- zinc-blende cobalt monoxide: r²SCAN+U V/N 11.9 A^3/atom; vs expt.: CoO (Fm-3m): volume = 9.68 Å³/atom (diffraction)
- TlBa6Lu2Ta3O18 in C2/m: DFT-r2SCAN net magnetic moment μ 0.00 μB per atom